DFT results

According to LC-ωPBE, stannite SnCdCu2Te4 (remark: doubtful) has a calculated bandgap of 4.8 eV.

According to PET-MAD-S 1.6 (machine-learned potential), SnZnF6 (Fm-3m) has a VRH shear modulus G of 33.15 GPa, an E_Hill of 88.47 GPa, an elastic stiffness c11 of 188.8 GPa, an elastic stiffness c12 of 39.19 GPa, an elastic stiffness c44 of 17.85 GPa and a ν_VRH of 0.334.

According to PET-MAD-S 1.6 (machine-learned potential), AlReNb6 (Pm-3) (remark: without LO-TO splitting) has a highest phonon wavenumber at q = 0 (without LO–TO splitting) of 274 cm-1.

At the PET-OMat-S (machine-learned potential) level, Bi3AuNi (P21/m) (remark: without LO-TO splitting) shows a highest phonon wavenumber at q = 0 (without LO–TO splitting) of 197 cm-1.

According to PBEsol, orthorhombic NiGe (Pnma) (ε_biax = +0.8% in the (010) plane) has a V/N of 13 Å^3/atom. Experimentally, unstrained NiGe (Pnma) has a volume of 13.40 Å³/atom (diffraction).

At the optPBE-vdW level, HgNaRb2F6 (Fm-3m) shows a V/N of 18 Å^3/atom.

According to r²SCAN, In3AlN2PAs (P1) (-3% axial strain in the [001] direction) has a softest optical mode frequency at q = 0 (negative if unstable) of 82.01 cm-1.

According to HISS, In3BN3P (P3m1) (ε_biax = -2% in the (11-20) plane) has a calculated minimum direct energy gap of 0.855 eV, a strain energy of 12.12 meV per atom and a ⟨σ∥⟩ (tension positive) of -6.740 GPa.

At the r²SCAN level, ordered GaP0.5As0.5 (Pmc21) shows a calculated minimum direct energy gap of 1.362 eV. In experiments on GaP0.5As0.5 (alloy, F-43m), the smallest direct gap is 2.04 eV (polycrystal, 1e+17 carriers per cm³, 300 K, electroreflectance).

According to PBEsol, In3PAsSb (Imm2) has a softest optical mode frequency at q = 0 (negative if unstable) of 40.02 cm-1, an average lattice thermal conductivity at 300 K of 10.11 W/mK and a mean κ_lat of the monoisotopic crystal at T = 300 K of 10.14 W/mK.

According to PBEsol, InAl3Si2S2 (C2) has a K0 of 64 GPa.

At the PET-OMAD-S (machine-learned potential) level, Ag3ScY2 (P4/mmm) shows a VRH shear modulus G of 28.34 GPa, an E_Hill of 75.29 GPa, an elastic stiffness c11 of 94.74 GPa, an elastic stiffness c12 of 61.65 GPa, an elastic stiffness c13 of 61.02 GPa and an elastic stiffness c33 of 101.5 GPa.

At the PBEsol level, Ga6Ni2ZrHf3 (R3m) shows an enthalpy of formation of -0.6 eV/atom.

According to PBEsol, ordered TiSi0.5Ge1.5 (C2) has a DOS near EF (about ±0.2 eV) of 0.362 states/eV per atom, a free-carrier plasma energy averaged over all directions of 4.944 eV and an orientation-averaged ρλ product of 13.38 10⁻¹⁶ Ω m².

At the HSE06 level, Au3In2Sb5 (R3m) shows a calculated bandgap of 0.0 eV.

At the r2SCAN+rVV10 level, ReNCl4 (I4) shows a lattice constant a of 8.217 Å, a lattice parameter c of 4.004 Å, a theoretical density of 4.202 g cm⁻³, an average nearest-neighbour interatomic distance of 2.082 Å, a shortest Re–neighbor distance in the first coordination shell of 1.665 Å and a first-shell Re bond distance (max.) of 1.665 Å. Experimentally, ReNCl4 (I4) has a = 8.267, c = 4.051 Å (crystal structure determination).

According to MACE-MPA-0 (machine-learned potential), Sc4BSe3 (Cmmm) has a softest optical mode frequency at q = 0 (negative if unstable) of 97.73 cm-1.

According to PET-OMat-S (machine-learned potential), SnSi2Ge3 (I-4m2) (+1% uniaxial strain along [001]) has a V/N of 24 Å^3/atom.

According to PBEsol, SnSc2MgO6 (R3) (under an applied pressure of 8 GPa) has a V/N of 11 Å^3/atom.

According to HSE06, Al2Se3 (Cc) (ε_biax = +2% in the (001) plane) has a calculated bandgap of 2.9 eV. As measured, unstrained Al2Se3 (Cc) has a band gap of 3.1 eV.

At the HSE06 level, Nb2MgO6 (C2/m) (constrained to the MgV2O6 lattice) shows an average nearest-neighbour interatomic distance of 1.825 Å and an average distance from the Nb site to its 5 nearest neighbors of 1.920 Å.

According to HSE06+BSE, scheelite NbYO4 has an exciton binding energy (lowest direct state) of 0.951 eV, an E_opt (first bright exciton) of 4.892 eV and a n(589 nm) with excitonic effects of 2.203.

According to GLLB-SC, ordered In0.75Al0.25P (Pmm2) has a calculated bandgap of 2.1 eV. When In0.75Al0.25P (alloy, P63mc) is measured, the band gap is 2.05 eV (nanostructure, 300 K, cathodoluminescence).

According to HSE03, Sn2GeSe2S (Cm) has an average electron effective mass of 0.24 m_0.